First-principles data

DFT-HSE06 predicts that a (110)-cut slab of potassium fluorosilicate (around 12 Å in thickness) has a computed bandgap energy of 8.73 eV.
DFT (LDA) predicts that zinc-blende GaSb (F-43m) (remark: doubtful: the gap is so narrow that the bands may be crossed or inverted) has a computed bandgap energy of 0.10 eV. When it is measured, the band gap is 0.81 eV (zincblende, 4 K).